DFT results

Compound	Space group	Theory	Enthalpy of formation [eV atom⁻¹]	lab value
zinc-blende cadmium monosulfide	-	r2SCAN+rVV10	-0.78	formation enthalpy -147.6 kJ/mol, or -0.7651 eV/atom (powder, 298 K, oxide melt drop solution calorimetry)
rock-salt BaO	Fm-3m	vdW-DF2	-2.90	formation enthalpy -553.5 kJ/mol, or -2.868 eV/atom
rock-salt EuS	Fm-3m	revPBE+D3	-2.32	formation enthalpy -451.9 kJ/mol (cubic, 298 K)
TmPt2	Fd-3m	HSE06, corrected for spin-orbit coupling	-1.19	-
Cs$_{2}$Hg$_{3}$S$_{4}$	Ibam, #72	rev-vdW-DF2	-0.64	-
TiOBr (titanium(III) oxybromide)	Pmmn, #59	r2SCAN+D4	-2.42	-
2-manganese tetraphosphide	P-1, #2	DFT (r2SCAN)	-0.35	-
L21 Ni$_{2}$HfSn	-	DFT (PBE)	-0.48	-